formula & symmetry & functional & electron effective mass [electron masses] & measured \\
\hline
ZnInGaO$_4$ & P2/m & r²SCAN & 0.24 & ZnInGaO4 (R-3m): electron mass 0.2 m_e (Seebeck coefficient against carrier density) \\